{"compound": "ordered Mg0.2Zn0.8O (010) surface", "space_group": "No. 71", "system": "film 6.4 angstroms in thickness", "lab value": "Mg0.2Zn0.8O (alloy, Fm-3m): smallest direct gap = 4.73 eV (film, abstract says band gap)", "method": "DFT-HSE06", "computed minimum direct band gap [eV]": 2.775}
{"compound": "Sr2Zr3O8 (110) surface", "space_group": "No. 12", "system": "film 5.6 angstroms in thickness", "method": "DFT-r2SCAN", "computed minimum direct band gap [eV]": 4.209}